## LaAu4Ag (space group #216)
DFT-r2SCAN results
volume: 20.5 Å³/atom

## TaMo3 (space group #225)
AM05 results
density of states within about 0.4 eV of the Fermi level: 0.506 states/eV per atom

## Cr4In (space group #87)
DFT-PBEsol results
remark: not the ground state; doubtful
energy of formation: 0.26 eV/atom

## HoCsS2 (space group R-3m)
DFT-PBEsol results
remark: not the ground state
net moment: 1.00 μB/atom

## PbAt2, 2D form, two stacked monolayers, same orientation, astatine above deeper-lying astatine
rev-vdW-DF2 results
binding energy of the two layers: 0.204 J/m²

## Y4CdAuZn2 (space group Pmm2), 1 + 1 superlattice
DFT-r2SCAN results
density: 7.017 g/cm³
mean distance to the nearest neighbour: 3.084 Å
lattice constant a: 3.625 Å
lattice constant b: 5.104 Å
lattice constant c: 10.18 Å
mean distance from Au to its 8 nearest neighbours: 3.120 Å

## PdCuTe2Se2 (space group P2/m), 1 + 1 superlattice
DFT-PBEsol results
volume: 21.1 Å³/atom

## CdHgZn4Se2Te4 (space group #21), 1/1 superlattice
DFT-HSE06 results
calculated band gap: 0.37 eV

## SnBiSe3 (space group P21/m)
DFT (LDA) results
calculated band gap: 0.00 eV

## ordered HfSi0.5Ge0.5O4 (space group #13), 2/2 superlattice
DFT-r2SCAN results
volume: 11.1 Å³/atom

## LaCoGa2Bi (space group #123)
vdW-DF results
volume: 25.0 Å³/atom

## TaNbIr6 (space group P-6m2), 1 + 1 superlattice
PET-OMat-S (machine-learned potential) results
shear modulus (Hill average): 168.6 GPa
Young's modulus (Hill average): 428.2 GPa
highest zone-centre vibration of the computed cell: 203.7 cm⁻¹
Poisson's ratio (Hill average): 0.270
longitudinal speed of sound in a polycrystal: 5.231 km/s
transverse speed of sound in a polycrystal: 2.936 km/s

## ordered Zr0.5Ti0.5Cl2Br2 (space group #2), 2/2 superlattice
HSE06+D3 results
calculated band gap: 3.26 eV

## LaAg2AlPb (space group #107), 3/3 superlattice
DFT-PBEsol results
energy of formation: -0.31 eV/atom

## CoCu2 (space group Cmcm)
HISS results
density of states within about 0.4 eV of the Fermi level: 0.260 states/eV per atom
spin polarisation near the Fermi level: -18.85 %
largest spin moment on one atom: 1.976 μB

## RuCoCuGa (space group #99)
DFT-r2SCAN results
elastic constant C13: 168.3 GPa
elastic constant C33: 241.6 GPa
elastic constant C44: 134.8 GPa
highest zone-centre vibration of the computed cell: 249.1 cm⁻¹
largest spin moment on one atom: 1.447 μB
Poisson's ratio (Hill average): 0.324

## Fe2CoGa4 (space group #139)
PET-OMat-S (machine-learned potential) results
elastic constant C44: 102.1 GPa
highest zone-centre vibration of the computed cell: 315.7 cm⁻¹
Poisson's ratio (Hill average): 0.257
longitudinal speed of sound in a polycrystal: 5.689 km/s
transverse speed of sound in a polycrystal: 3.252 km/s
elastic Debye temperature: 453.1 K

## PrSCl (space group #129)
LDA+U+SOC results
largest spin moment on one atom: 1.835 μB
largest orbital moment on one atom, in size: 2.026 μB

## WCo5 (space group #65)
OFR2 results
net moment: 0.76 μB/atom

## MgTaAu2 (space group #123)
DFT-HSE06 results
remark: doubtful: it includes the strain energy of another functional's geometry
energy of formation: -0.25 eV/atom

## NbRuCo (space group #194)
DFT-PBEsol results
reflectance at 589 nm: 65.02 %
refractive index at 589 nm: 5.303
extinction coefficient at 589 nm: 4.572
refractive index at 193 nm: 1.042
extinction coefficient at 193 nm: 2.953

## NaFeF3 (space group #63)
DFT-PBEsol results
density: 3.926 g/cm³
mean distance to the nearest neighbour: 2.113 Å
lattice constant a: 2.925 Å
lattice constant b: 10.50 Å
lattice constant c: 7.482 Å
mean distance from Fe to its 6 nearest neighbours: 2.075 Å
observed: a = 3.138, b = 10.209, c = 7.459 Å (on the paper's own axes)

## ordered Cs0.5Rb0.5AgCdSe2 (space group #115), 2/2 superlattice
MS-PBEl results
remark: doubtful: it includes the strain energy of another functional's geometry
energy of formation: -0.68 eV/atom

## C49 HfGe2
DFT-r2SCAN results
volume: 17.7 Å³/atom
observed: volume 18.03 Å³/atom (diffraction)